Computed values

[PET-OMat-S (machine-learned potential)] MnPtP (F-43m): volume = 16.7 Å³/atom
[GW (G₀W₀@PBE)] Ga2S2Se (Imm2), +1.2% isotropic strain within the (100) plane: calculated smallest direct gap = 1.720 eV
[GGA-PBE] ordered In0.5Al0.5Sb (P-4m2), constrained to the GaAlSb2 lattice: mean distance to the nearest neighbour = 2.660 Å, mean distance from the In site to its 4 nearest neighbours = 2.756 Å
[PBE0] CdScInO4 (R3m), -1.5% uniaxial deformation along [0001]: calculated band gap = 3.32 eV
[MACE-MPA-0 (machine-learned potential)] ordered Hf0.2Ti0.8N (Immm), +2.4% shear deformation between [010] and [001]: energy relative to the unstrained cell = 2.225 meV/atom, shear stress = 2.957 GPa
[optB88-vdW] bcc K: bulk modulus = 7 GPa; vs observed: bulk modulus 3.3 GPa (300 K)
[rVV10] SnPbSSe (Pmc21): volume = 28.0 Å³/atom
[GGA-PBE] Na4PtO4 (I4/m): density = 4.688 g/cm³, mean distance to the nearest neighbour = 2.113 Å, lattice constant a = 7.261 Å, lattice constant c = 4.717 Å, mean distance from the Pt site to its 4 nearest neighbours = 1.959 Å
[GGA-PBEsol] Cs2CuScCl6 (P-3m1): volume = 26.8 Å³/atom
[SevenNet-0 (machine-learned potential)] SiCO4 (P21): volume = 11.1 Å³/atom
[PBE+D3(BJ)] SnSSe (P63mc): energy of formation = -0.43 eV/atom
[GGA-PBE] SnGe2O6 (C222) (remark: doubtful: it includes the strain energy of another functional's geometry): energy of formation = -1.41 eV/atom
[PET-OMat-S (machine-learned potential)] YVO3 (Pm-3m) (remark: not the ground state): bulk modulus = 171 GPa
[GGA-PBEsol] LaTaO4 (P-4m2) (remark: doubtful): energy of formation = -2.98 eV/atom
[optB86b-vdW] 2H-WSe2 (remark: without LO-TO splitting): top optical phonon = 301 cm-1; vs observed: highest zone-centre phonon 310 cm⁻¹ (resonant Raman scattering)
[GGA-PBE] NaNbO3 (R3c): volume = 12.5 Å³/atom; vs observed: volume 11.93 Å³/atom (84 K, diffraction)
[r²SCAN] L10 TiAl: density of states within about 0.2 eV of the Fermi level = 0.776 states/eV per atom, mean Fermi velocity = 4.157 10⁵ m/s
[LDA] InGa4N3As2 (R3m): energy of formation = -0.32 eV/atom
[GGA-PBEsol] YSc2Ga2N5 (R-3m), on the lattice of YSc2In2N5: mean distance to the nearest neighbour = 2.292 Å, mean distance from the Ga site to its 6 nearest neighbours = 2.267 Å
[r²SCAN] LaLuAl2O6 (R32), -2.4% isotropic strain within the (0001) plane: mean electron mass = 1.26 m_e
[optB88-vdW] AuO2 (Fmmm), initial structure: Fmmm, form 1: energy of formation = 0.27 eV/atom
[GGA-PBE] Y3ScCu4 (Im-3m): density of states within about 0.2 eV of the Fermi level = 0.664 states/eV per atom
[GGA-PBEsol] K2NaAsCl6 (Fm-3m), under 2 GPa pressure: hole mass (harmonic mean over directions) = 2.045 m_e
[rev-vdW-DF2] hexagonal BN, -1.2% isotropic strain within the (0001) plane: mean electron mass = 0.52 m_e
[r2SCAN0] Pb2ZrTiO6 (Pmm2): calculated band gap = 4.44 eV
[GGA-PBE] In4PAsSb2 (R3m), +2% isotropic strain within the (0001) plane: energy relative to the unstrained cell = 6.883 meV/atom, mean in-plane stress, positive in tension = 1.640 GPa
[GGA-PBE] LaNbO4 (I41/a), +1% isotropic strain within the (001) plane: energy relative to the unstrained cell = 1.776 meV/atom, mean in-plane stress, positive in tension = 2.149 GPa
[GGA-PBEsol] Cd2Zn2STe3 (Cm): energy of formation = -0.43 eV/atom
[r²SCAN] HfRu2VO8 (P-4m2): density of states within about 0.4 eV of the Fermi level = 0.644 states/eV per atom
[r²SCAN] KBiF4 (R-3m): energy of formation = -2.78 eV/atom
[MACE-MPA-0 (machine-learned potential)] Hf2VN3 (P-3m1), +2.4% isotropic strain within the (11-20) plane: volume = 11.0 Å³/atom
[CHGNet 0.3.0 (machine-learned potential)] lithium niobite (LiNbO2), -2.4% uniaxial deformation along [0001]: energy relative to the unstrained cell = 1.759 meV/atom, uniaxial stress, positive in tension = -2.543 GPa